HSE06 predicts that trigonal LuH3 has a total magnetic moment per atom of 0.00 μ_B/atom.
r2SCAN gives CaTi2SnO6 in Pmn2_1, no. 31 a crystal density of 4.87 g/cm³, a decomposition energy ΔE_d (compound minus competing phases) of 95 meV/atom and a cohesion energy of 6.07 eV per atom.
r2SCAN+rVV10 predicts that the (110) surface of CaGaN in P4/nmm has an electron work function of 3.40 eV.
HSE06 gives PbHfO3 in R-3, no. 148 a theoretical min. direct gap of 4.72 eV. When PbHfO3 (perovskite, Pbam) is measured, the band gap is 3.4 eV (optical measurement).